Computed values

- VSe2, titanium atom occupying a vanadium lattice site in a sheet, biaxial ε_∥ = +1.6%, doping level 1 in 12: PBEsol (remark: not the ground state) lattice constant a 3.313 Å, height between the outermost atoms 3.159 Å, mean distance from the doped site to its 6 nearest neighbours 2.503 Å, change in area per atom 0.000 %
- FeCoNi2B2 (Fmm2, no. 42): vdW-DF-cx density of states within about 0.4 eV of the Fermi level 0.891 states/eV per atom, spin polarisation near the Fermi level -32.13 %, largest spin moment on one atom 2.044 μB
- GeSi2 (P-3m1, no. 164): HSEsol calculated widest gap near the Fermi level 0.940 eV, calculated gap between filled and empty levels 0.940 eV
- ZrSiO4 (F-43m, no. 216): PBE+D2 (remark: doubtful: it includes the strain energy of another functional's geometry) formation energy -2.96 eV/atom [experimental value: ZrSiO4 (zircon, I41/amd): formation enthalpy -2033.4 kJ/mol, or -3.5125 eV/atom (298 K)]
- Ba2BiPbO6 (C2/m, no. 12): MACE-MPA-0 (machine-learned potential) volume 16.8 Å³/atom
- orthorhombic WTe2, antimony atom occupying a tellurium lattice site (site 4 of 4), doped with 12.5% antimony: PBE density of states within about 0.4 eV of the Fermi level 0.296 states/eV per atom
- ThSb2 (Cmme, no. 67), lead atom occupying an antimony lattice site (5-fold site), +1.5% (110) epitaxial strain, dopant fraction 1/16: AM05 (remark: doubtful: it includes the strain energy of another functional's geometry) substitution energy 1.38 eV
- NbW6 (Fmmm): r2SCAN lattice constant a 3.182 Å, lattice constant b 4.504 Å, lattice constant c 31.66 Å, density 17.51 g/cm³, mean distance to the nearest neighbour 2.741 Å, mean distance from Nb to its 8 nearest neighbours 2.790 Å
- In3Sr (P63/mmc, no. 194), (0001) face, 7.5 Å thick: PBEsol surface energy 0.59 J/m2
- WReO6 (Fm-3m, no. 225), vanadium atom occupying a tungsten lattice site, 1 out of 4: PBE (remark: doubtful: the cell isn't fully relaxed) density of states within about 0.4 eV of the Fermi level 0.152 states/eV per atom
- PtNi3 (P4/mmm, no. 123), (110) face, 5.6 Å thick: PBEsol magnetic moment 0.66 μB/atom
- hexagonal MoP: LDA density of states within about 0.2 eV of the Fermi level 0.382 states/eV per atom, mean Fermi velocity 6.339 10⁵ m/s
- TaS2, iodine atom occupying a sulfur lattice site in a sheet, 1 out of 24: PBE lattice constant a 3.354 Å, height between the outermost atoms 3.692 Å, mean distance from the doped site to its 3 nearest neighbours 2.919 Å, change in area per atom 0.838 %
- Ga5PAs2Sb2 (R3m): PBEsol elastic constant C44 33.05 GPa, Poisson's ratio (Hill average) 0.257, Vickers hardness (empirical estimate) 5.447 GPa, longitudinal speed of sound in a polycrystal 4.585 km/s, transverse speed of sound in a polycrystal 2.621 km/s, elastic Debye temperature 298.8 K
- PtNi2CuAl6 (P3m1, no. 156): PBEsol (remark: without LO-TO splitting) highest zone-center phonon 380 cm-1
- CoNiSi4 (R-3m, no. 166), germanium atom occupying a silicon lattice site (4-fold site), doped with 6.25% germanium: r2SCAN density of states within about 0.4 eV of the Fermi level 0.184 states/eV per atom
- SiGe (Cm), Co substituting for Si (site 4 of 6), 8.33% Co: PBE (remark: doubtful) net spin moment of the cell 0.926 μB, largest spin moment on one atom 0.634 μB
- In3Al3Sb2PAs3 (P31m, no. 157): PBE bulk modulus 53 GPa
- BN (P-6m2, no. 187), sheet, 4-layer stack: rev-vdW-DF2 cleavage energy 0.41 J/m2
- Ge3SSeTe (P3m1, no. 156), neutral selenium-site vacancy, 24-atom host supercell: PBEsol mean outward shift of the defect site's first shell of neighbours -0.219 Å, largest shift of a host atom 0.800 Å
- zinc-blende CdTe (F-43m), (110) surface, 9.2 Å film: HSE06@PBE calculated smallest direct gap 2.144 eV [experimental value: bulk CdTe (F-43m): band gap 1.44 eV]
- CaAl2Si2, (11-20) film, ~8 Å thick, outermost Ca replaced by Mg: PBE ionization potential 4.32 eV
- InGaNSb (R3m, no. 160), (11-20) face, 3.9 Å thick: LDA surface energy 0.40 J/m2
- CaPd5 (P6/mmm, no. 191), sodium atom occupying a calcium lattice site, +1.6% (0001) epitaxial strain, dopant fraction 1/6: PBEsol lattice constant a 5.341 Å, lattice constant c 4.332 Å, mean distance from the doped site to its 18 nearest neighbours 3.325 Å, change in volume per atom -0.127 %
- alpha-LaC2, (001) face, 6.5 Å thick: LDA (remark: doubtful: it includes the strain energy of another functional's geometry) surface energy 1.05 J/m2
- ordered TiNCl0.5Br0.5 (Pmm2, no. 25), sheet, 2-layer stack: r²SCAN+rVV10 cleavage energy 0.26 J/m2
- ordered Sn0.5Ge0.25Si0.25O2 (P2, no. 3), neutral tin on the germanium site, 48-atom host supercell: RPBE calculated widest gap near the Fermi level 2.202 eV, calculated gap between filled and empty levels 2.202 eV
- Ag2PbSnSe4 (I-4, no. 82), silicon atom occupying a tin lattice site, 1 out of 4: PBE (remark: doubtful: it includes the strain energy of another functional's geometry) substitution energy -0.20 eV
- CoNiCuSn (P21/m), (010) surface, 4.3 Å film: r2SCAN density of states within about 0.2 eV of the Fermi level 0.694 states/eV per atom, spin polarisation near the Fermi level -11.68 %, largest spin moment on one atom 1.930 μB
- Sn2ZnO3 (P21/m, no. 11), sheet, layer count 1: SevenNet-0+D3(BJ) (machine-learned potential) formation energy -1.21 eV/atom
- ordered Sn0.5Ge0.5 (R-3m, no. 166), (0001) face, hydrogen-terminated film, 7.2 Å thick: PBE electron affinity 4.64 eV
- Mg3Al4 (C2/m, no. 12): PBE calculated band gap 0.00 eV